Simulation summary

According to GGA-PBEsol, KO2I (C2/c) has an electron effective mass m* of 0.96 m_0. At the HSE level, Na3MnCl5 (I4/mcm) shows a formation enthalpy of -1.72 eV atom⁻¹. According to HSE12, ZrSc2Pt3Hg3 (Amm2) (on the lattice of ZrSc2Pt3Zn3) has a calculated energy gap of 0.00 eV. According to MACE-MPA-0 (machine-learned potential), Zn3Cd4MgS8 (P3m1) (uniaxial strain ∥ [0001]: +1.6%) has a volume per atom of 23.7 Å^3/atom. According to GGA-PBEsol, Ir2Y7Te2 (Imm2) ((010)-plane biaxial strain: +1.5%) has a near-Fermi-level density of states (DOS, window half-width ≈ 0.4 eV) of 0.821 states/eV per atom, a strain energy of 3.847 meV atom⁻¹ and a ⟨σ∥⟩ (tension positive) of 1.641 GPa. According to r²SCAN, AlZn4Hf5 (P4/mmm) has a volume per atom of 17.8 Å^3/atom. According to GGA-PBEsol, Co2Pt2Ni3 (R-3m) has a compression modulus of 244 GPa. At the r²SCAN+D3(BJ) level, HfVS4 (C2/m) shows a net magnetic moment μ of 0.17 Bohr magnetons per atom. According to GGA-PBEsol, Pb3MgSr2 (Cm) has a formation enthalpy of -0.43 eV atom⁻¹. According to HISS, Pt2RhRu3 (P3m1) has a volume per atom of 13.8 Å^3/atom. According to r²SCAN, Fe2AgSbTe4 (Ama2) (remark: not the ground state) has a calculated energy gap of 0.00 eV. At the GGA-PBEsol level, MgInSnBi (P4mm) shows a formation enthalpy of -0.07 eV atom⁻¹. At the r²SCAN+D3(BJ) level, CdMg2I6 (C2/m) (external pressure of 2 GPa) shows a volume per atom of 32.2 Å^3/atom. According to r²SCAN, CuRb2BrCl2I (Amm2) (remark: not the ground state; doubtful: two programs disagree under PBEsol) has a net magnetic moment μ of 0.14 Bohr magnetons per atom. According to GGA-PBEsol, BaGe3Te4 (Pm) ((100)-plane biaxial strain: -0.75%) (remark: doubtful: it relaxed to a cell whose proportions differ from the given one's by over 8%) has a hole effective mass (harmonic mean over directions) of 0.155 m_0, a strain energy of 0.651 meV atom⁻¹ and a ⟨σ∥⟩ (tension positive) of -0.453 GPa. Experimentally, Ni3Ti (P63/mmc) has a volume of 11.67 Å³/atom (diffraction). At the GGA-PBEsol level, eta-Ni3Ti (P63/mmc) shows a volume per atom of 11.2 Å^3/atom. At the r²SCAN level, strontium digallide (P6/mmm) (uniaxial strain ∥ [1-100]: +1.5%) shows a ⟨ε⊥⟩ of -0.238 %. According to DFT-LDA, strontium trisulfide (Aea2) ((001)-plane biaxial strain: -2.4%) has a volume per atom of 22.5 Å^3/atom. According to r²SCAN, Ni2Co3Fe3 (P4mm) has a net magnetic moment μ of 1.93 Bohr magnetons per atom. At the TASK level, Au2N2C2SO (Pm) shows an electron effective mass m* of 0.92 m_0. According to DFT-LDA, Ga2SrBa (P-1) (P-1 ordered phase, 67% dissimilar pairs) (remark: doubtful: the cells may differ in a second way, such as a distortion that only some of them made, so their differences needn't come from the stated change) has a near-Fermi-level density of states (DOS, window half-width ≈ 0.4 eV) of 0.625 states/eV per atom. Experimentally, Cl (Cmce) at ambient pressure has a volume of 29.05 Å³/atom (diffraction). At the r²SCAN+rVV10 level, elemental chlorine (Pbca) (external pressure of 8 GPa) shows a volume per atom of 19.8 Å^3/atom. At the GLLB-SC level, Zn2Cd3STe4 (Cm) (external pressure of 2 GPa) shows a hole effective mass (harmonic mean over directions) of 0.239 m_0. At the HSE level, magnesium boronitride (P4/mmm) ((001)-plane biaxial strain: +2%) shows a calculated energy gap of 1.11 eV. According to vdW-DF-cx, Al8Ni2Rh4RuIr (Imm2) has a calculated energy gap of 0.00 eV. According to GGA-PBEsol, AlCuAgNi (Pmmm) has a volume per atom of 13.0 Å^3/atom. According to MACE-MPA-0+D3(BJ) (machine-learned potential), TiPd2O6 (P-31m) has a lowest Γ-point phonon frequency excluding acoustic modes (imaginary reported as negative) of 168.4 cm⁻¹. At the MVS level, Ca4RhGa3 (Pmm2) shows a near-Fermi-level density of states (DOS, window half-width ≈ 0.2 eV) of 0.524 states/eV per atom. At the r²SCAN-L level, BiTi2Nb2Sb (I4mm) shows a volume per atom of 20.9 Å^3/atom. At the GGA-PBEsol level, CuSc2 (I4/mmm) shows a volume per atom of 19.3 Å^3/atom. At the SevenNet-l3i5 (machine-learned potential) level, BiTl2IrO8 (Cmmm) shows a lowest Γ-point phonon frequency excluding acoustic modes (imaginary reported as negative) of 40.11 cm⁻¹. At the MACE-MPA-0 (machine-learned potential) level, MnRh5 (Cmmm) (remark: without LO-TO splitting) shows a maximum zone-center phonon frequency (no LO-TO splitting) of 213 cm⁻¹.